First-principles data

At the LDA level, InGaN2 [P3m1] shows a calculated E_gap of 0.28 eV. In the lab, In0.5Ga0.5N (alloy, wurtzite, P63mc) shows a band gap of 1.75 eV (film, 295 K, optical absorption).
According to GFN1-xTB (tight binding), W3MoS8 [Imm2] (+2.25% shear strain between [100] and [010]) (remark: doubtful) has an electron effective mass of 0.88 m0.
At the PET-OMat-S (machine-learned potential) level, LaBiFe2O6 [R3] (-0.8% biaxial strain in the (0001) plane) shows an elastic strain energy of 1.604 meV atom⁻¹ and a mean in-plane normal stress in the tension-positive convention of -2.538 GPa.
At the HSE06@PBE level, GeMgN₂ [R3m] shows a calculated E_gap of 1.47 eV. In experiments on GeMgN2 (Pna21), the band gap is 4.28 eV (film, optical transmittance).
According to MACE-MPA-0 (machine-learned potential), AlLuO₆Sc₂ [P6̄m2] (remark: without LO-TO splitting) has a highest Γ-point phonon frequency of 763 cm^-1.
According to PBE, Cs₂F₄I₂Pd [C2/m] (uniaxial strain ε = -0.5% along [010]) (remark: doubtful: the cell may not be fully relaxed) has an average transverse strain of 0.156 %.
According to optB88-vdW, Mn2STe [P3m1] has a net magnetization of 0.00 μB per atom.
At the MACE-MPA-0 (machine-learned potential) level, ScTlZn [P6₃/mmc] shows a formation energy of -0.22 eV/atom.
According to PBEsol, CoFe [Pm-3m] (+2% uniaxial strain along [111]) has an atomic volume of 11.1 A^3/atom. Measurements on unstrained CoFe (Pm-3m) find a volume of 11.66 Å³/atom (diffraction).
At the GW (G0W0@PBE) level, 1T-HfS₂ [P3̄m1] shows a calculated min. direct gap of 2.718 eV.
According to HSE06@PBE, 4H-CSi (+2.25% biaxial (0001) strain at constant perpendicular cell length) has a calculated E_gap of 3.09 eV. In experiments on unstrained CSi (4H, P63mc), the band gap is 3.1 eV (298 K).
At the PBE level, a nanosheet of ordered CdSe₀.₅S₀.₅ shows an ionization energy of 5.11 eV.
According to r2SCAN, ordered CdS₀.₂₅Se₀.₂₅Te₀.₅ [Pm] has a calculated E_gap of 1.02 eV.
According to r2SCAN, ScTaInAs [Pmmn] has a cell parameter a of 3.515 Å, a cell parameter along the b axis of 5.566 Å, a unit cell dimension c of 8.569 Å, a theoretical density of 8.233 g/cc and a nearest-neighbor distance averaged over all atoms of 2.640 Å.
At the PBEsol level, O₅SbTa [Amm2] (uniaxial strain ε = -1.6% along [010]) shows a cell parameter a of 3.843 Å, a cell parameter along the b axis of 3.801 Å, a unit cell dimension c of 13.13 Å, a theoretical density of 6.628 g/cc, a nearest-neighbor distance averaged over all atoms of 1.925 Å and a min. O–1NN distance of 1.864 Å.
At the PET-MAD-S 1.6 (machine-learned potential) level, AlCsSeTe [Fmmm] (uniaxial strain ε = -1.5% along [010]) shows an elastic strain energy of 0.462 meV atom⁻¹ and a uniaxial stress σ (positive in tension) of -0.292 GPa.
At the SevenNet-0 (machine-learned potential) level, O₇RuSr₃Zr [I4mm] shows a minimum optical phonon frequency ω_min at the Γ point (imaginary modes negative) of 33.03 cm^-1.
According to PBEsol, AuLiS₂ [C2/c] has a calculated E_gap of 0.28 eV.
At the r2SCAN level, cubic perovskite CsF₃Mg shows an atomic volume of 14.8 A^3/atom.
According to PBE, NbO₆Pb₂Zr [Fm3̄m] (biaxially strained by +2.4% in the (001) plane) has a DOS near EF (about ±0.2 eV) of 0.371 states/eV per atom.
According to PBEsol, SnS2 [Fd-3m] has a minimum optical phonon frequency ω_min at the Γ point (imaginary modes negative) of 56.46 cm^-1.
At the WC level, Hf3Co3GeSi2 [P-6] shows a DOS near EF (about ±0.2 eV) of 0.654 states/eV per atom.
According to SevenNet-l3i5 (machine-learned potential), MoTi [Cmmm] (uniaxial strain ε = +0.5% along [010]) has a minimum optical phonon frequency ω_min at the Γ point (imaginary modes negative) of 107.1 cm^-1.
At the r2SCAN level, GaAlN2 [Pmc21] (-3% uniaxial strain along [010]) shows a directional harmonic mean hole mass ⟨1/mh*⟩⁻¹ of 0.679 m0, an elastic strain energy of 9.942 meV atom⁻¹ and a uniaxial stress σ (positive in tension) of -9.631 GPa.
According to r2SCAN, Sc2GaAlO6 [R3] has a calculated E_gap of 4.92 eV.
According to PBE, O₉PbSr₂Ti₃ [P4/mmm] (biaxially strained by +1% in the (001) plane) has an atomic volume of 12.5 A^3/atom.
At the PET-OMAD-S (machine-learned potential) level, ordered PbS₀.₂₅Se₀.₂₅Te₀.₅ [Pm] (under 0.5 GPa) shows an atomic volume of 35.8 A^3/atom.
According to LDA, MnO₆SnTi₂ [R3] has a maximum local spin moment of 4.686 Bohr magnetons.
According to r2SCAN+D3(BJ), a nanosheet of CdSe₂Sn (remark: doubtful) has an ionization energy of 5.69 eV.
At the PET-OMat-S (machine-learned potential) level, Co₃P₄Rh₃Sc [Pm] shows a Hill-averaged shear modulus GH of 55.33 GPa and an E_Hill of 151.9 GPa.
At the PBEsol level, ordered Ti₀.₅Zr₀.₅GeO₄ [I4̄m2] shows a directional harmonic mean hole mass ⟨1/mh*⟩⁻¹ of 2.397 m0.
At the PBE level, wurtzite-derived N₂SiZn ([010], [001] shear strain component = +2.25%) shows a directional harmonic mean hole mass ⟨1/mh*⟩⁻¹ of 1.166 m0, an elastic strain energy of 1.834 meV atom⁻¹ and a τ of 2.475 GPa.